Simulation summary

YIn4GaN6 in C2/m by GGA-PBEsol -> lowest q = 0 optical phonon frequency ν_opt (minus sign if imaginary) -100.2 cm⁻¹
Mg6AuZn in I4/mmm by r²SCAN -> basal-plane ρ_e-ph at room temperature 7.235 micro-ohm cm, c-axis electron-phonon resistivity at room temperature 7.843 micro-ohm cm, λ 0.390, average distance an electron travels between collisions at room temperature 14.19 nm
Pt3S4Se2 in P3m1 by r2SCAN+rVV10 -> theoretical band-gap energy 0.42 eV
Ti4O in Pm-3m by MACE-MPA-0 (machine-learned potential) -> ΔH_f -1.12 eV per atom
SnGe2 in Pnnm by r²SCAN -> V/N 23.4 Å^3/atom
ZrNi6Al in P4/mmm by r²SCAN -> ΔH_f -0.42 eV per atom
Ba2CoSi in R3m by GGA-PBEsol -> V/N 31.7 Å^3/atom
Ni8B3C in P422 by SevenNet-l3i5 (machine-learned potential) -> ΔH_f -0.14 eV per atom
BiCuO4 in Cmmm, -0.5% biaxial strain in the (001) plane by r²SCAN -> DOS within ~0.2 eV of E_F 0.380 states/eV per atom, strain energy per atom 0.425 meV per atom, mean biaxial stress (tension positive) -1.235 GPa
ordered Si0.5Ge0.375Sn0.125 in Cm, (001) in-plane biaxial strain of -2% by HSE -> strain energy per atom 8.507 meV per atom, mean biaxial stress (tension positive) -2.980 GPa
LaN in I-43m by SOGGA -> V/N 27.4 Å^3/atom; vs measured: LaN (Fm-3m): volume = 18.30 Å³/atom (diffraction)
SrCdOSe in P6_3mc, in the unit cell of BaCdOSe by DD-RSH-CAM -> theoretical min. direct gap 2.981 eV
lithium iodide in P-3m1, under uniaxial strain of +0.5% in the [1-100] direction by rev-vdW-DF2 -> theoretical band-gap energy 3.93 eV; vs measured: unstrained LiI (NaCl structure, Fm-3m): band gap = 6.1 eV
YPt2Ag in I4/mmm by HSE -> theoretical band-gap energy 0.00 eV
ordered SrTe0.25S0.75 in Pm-3m by r²SCAN -> ΔH_f -2.27 eV per atom
KBaSb in P4/nmm by mBJ (remark: doubtful) -> hole effective mass m_h* harmonically averaged over directions 1.373 m_0
Sn2ClF5 in I4mm by SCAN0 -> theoretical min. direct gap 5.746 eV
wurtzite-stannite Cu2CdSiS4, P = 7.5 GPa by r2SCAN+D3(BJ)-ATM -> mean clamped-ion dielectric constant 6.835, directionally averaged long-wavelength refractive index 2.614
MoPtAl2 in P4/mmm, (001) in-plane biaxial strain of -2% by HSE -> DOS within ~0.2 eV of E_F 0.347 states/eV per atom, mean carrier speed at the Fermi energy 3.725 10⁵ m/s, strain energy per atom 14.16 meV per atom, mean biaxial stress (tension positive) -7.616 GPa
RuGe in P6/mmm by GGA-PBEsol -> V/N 16.4 Å^3/atom
HfTaPt10 in C2/m, (001) in-plane biaxial strain of -2% by r²SCAN -> V/N 15.5 Å^3/atom
YInCu2O4 in R-3m, 1/1 superlattice by GW (G₀W₀@PBEsol) -> theoretical band-gap energy 1.71 eV
Pb4CGe3 in P-4m2, ε_biax = +3% in the (001) plane, all other strains zero by HSE (remark: without LO-TO splitting) -> highest phonon wavenumber at q = 0 (without LO–TO splitting) 371 cm⁻¹
CdHgZn2Se4 in I-4 by r2SCAN+SOC -> V/N 25.6 Å^3/atom
TiAg3 in P6_3/mmc, (0001) in-plane biaxial strain of -1% by r²SCAN (remark: doubtful) -> lowest q = 0 optical phonon frequency ν_opt (minus sign if imaginary) -162.3 cm⁻¹
MgGaAlSeS2Te in P1, (001) in-plane biaxial strain of -0.8% by r²SCAN -> unit-cell edge length a 5.629 Å, lattice constant b 5.882 Å, cell length c 6.604 Å, crystallographic density D_x 3.656 g/cm³, mean nearest-neighbour (NN) spacing 2.367 Å, shortest S–neighbor distance in the first coordination shell 2.268 Å
NbRu2Mo5 in I4/mmm by HSE (remark: doubtful: it includes the strain energy of another functional's geometry) -> ΔH_f 0.12 eV per atom
Sc2Te2O6ClF in Pm by HSE -> theoretical band-gap energy 4.62 eV
TaIr in P4/mmm by PET-OMAD-S (machine-learned potential) (remark: without LO-TO splitting) -> highest phonon wavenumber at q = 0 (without LO–TO splitting) 183 cm⁻¹
Fe4Cu5 in I4/mmm by MACE-MPA-0 (machine-learned potential) -> bulk modulus 139 GPa
Pb2FeO2F2 in I4/mmm by r²SCAN -> net magnetization 0.56 μB per atom
Sc2BiSbSe2 in P4mm by DFT-LDA -> DOS within ~0.4 eV of E_F 0.436 states/eV per atom, ΔH_mix relative to ScSbSe (P4/nmm) and ScBiSe (P4/nmm) 2.618 meV per atom